Computed values

MnSO4 in Cmcm by BEEF-vdW → calculated band-gap energy 2.79 eV
tetragonal Cr5Si3 in No. 140 by HSE06 → a 9.645 Å, lattice constant c 4.664 Å [measured: a = 9.16, c = 4.64 Å (tetragonal)]
B32 LiIn by PBE+D3 → elastic stiffness coefficient c33 43.2 GPa, elastic stiffness coefficient c44 32.7 GPa, elastic stiffness coefficient c66 32.7 GPa [measured: C44 = 26.66 GPa (single crystal, 293 K, ultrasonic)]
β-Ga2O3 in C2/m by vdW-DF-cx → mean atomic volume 10.7 Å³/atom [measured: volume = 10.44 Å³/atom (273 K, diffraction)]
double perovskite Ba2CoWO6 by r²SCAN0 → calculated band-gap energy 4.29 eV [measured: band gap = 2.46 eV (powder, diffuse reflectance)]
tetragonal Cs2PdSe8 in No. 142, cell and ions relaxed in r2SCAN+rVV10 by G₀W₀@r²SCAN → calculated lowest direct bandgap 2.20 eV
monoclinic Na2Zn3(SeO3)4 in No. 15 by HSE06 → mean atomic volume 14.8 Å³/atom [measured: volume = 14.16 Å³/atom (293 K, diffraction)]
orthorhombic LuNiC2 in No. 38 by r2SCAN → mean atomic volume 11.4 Å³/atom
chalcopyrite CdSnP2 in I-42d, on the r2SCAN+rVV10 structure by HSE06 → calculated band-gap energy 1.19 eV [measured: band gap = 1.17 eV]
cubic titanium(IV) bromide (TiBr4) in No. 205 by r²SCAN+rVV10 → formation energy per atom -1.33 eV atom⁻¹ [measured: formation enthalpy = -155 kcal/mol (298 K)]
tetragonal Zr2Ga in No. 140 by LAK → a 6.820 Å, lattice constant c 5.544 Å [measured: a = 6.712, c = 5.443 Å (CuAl2 type)]
geikielite (MgTiO3) in R-3 by r²SCAN+D3, under hydrostatic pressure → bulk modulus B0 182 GPa [measured: bulk modulus = 161 GPa (single crystal, high-pressure single-crystal X-ray diffraction)]
BaV6O11 in P63/mmc by B3LYP → calculated band-gap energy 1.95 eV
KPb2Cl5 in P21/c by RPBE (remark: the highest polar mode's) → frequency of the q = 0 transverse optical mode 202 cm⁻¹
AlB2-type zirconium boride in No. 191 by r2SCAN → elastic stiffness coefficient c33 441 GPa, elastic stiffness coefficient c44 256 GPa, elastic stiffness coefficient c66 261 GPa [measured: C33 = 436.1 GPa (single crystal, 300 K), C44 = 247.5 GPa (single crystal, 300 K), C66 = 255.4 GPa (single crystal, 300 K, rectangular parallelepiped resonance)]
cohenite (triiron carbide) by PET-OMATPES (a learned potential that was trained on r²SCAN), at its own relaxed structure and not DFT's → mean atomic volume 9.6 Å³/atom [measured: volume = 9.68 Å³/atom (220 K, diffraction)]